CaAgSI (space group R-3m) / rVV10 / volume per atom 28 Å³/atom
CoB (space group Pnma), +1.5% biaxial strain in the (010) plane / BLYP / volume per atom 8 Å³/atom [measured: unstrained CoB (Pnma): volume 7.86 Å³/atom (diffraction)]
PbSnSSe (space group R3m), -1% biaxial strain in the (0001) plane / r²SCAN (remark: doubtful) / volume per atom 27 Å³/atom
Mo4Cr (space group P-1) / GGA-PBEsol / volume per atom 15 Å³/atom
TiNbSe4 (space group P2/m), +2% biaxial strain in the (001) plane / optB88-vdW / volume per atom 23 Å³/atom
Cs4AuCuAs2 (space group C2/m), at 2 GPa / PET-OMat-S (machine-learned potential) / volume per atom 33 Å³/atom
Rh3P3I5Br (space group P31m) / DFT-LDA / volume per atom 24 Å³/atom
Fe6AlGe (space group P4/mmm) / r²SCAN / volume per atom 12 Å³/atom